Simulation summary

compound & symmetry & theory & V/N [A^3/atom] & experimental value \\
\hline
NbC (niobium(IV) carbide) & No. 38 & DFT-r2SCAN & 12 & NbC (Fm-3m): volume 11.16 Å³/atom (diffraction) \\